Simulation summary

Calculations on aluminium antimonide (AlSb) ((111) in-plane biaxial strain of +1.2%) with PBE yield a volume of 30.7 Å³/atom. When unstrained AlSb (F-43m) is measured, the volume is 28.86 Å³/atom (diffraction).
Calculations on Sr<sub>2</sub>TiSnO<sub>6</sub> (P4/mmm) (at p = 8 GPa) with revPBE+U yield a volume of 12.8 Å³/atom.